- Li2HgGeTe2S2 (C2, monoclinic): r²SCAN cell volume per atom 26.2 Å^3/atom
- HfPo (P63/mmc, hexagonal): PET-MAD-S 1.6 (machine-learned potential) cell volume per atom 25.8 Å^3/atom; vs experiment: volume 23.95 Å³/atom (diffraction)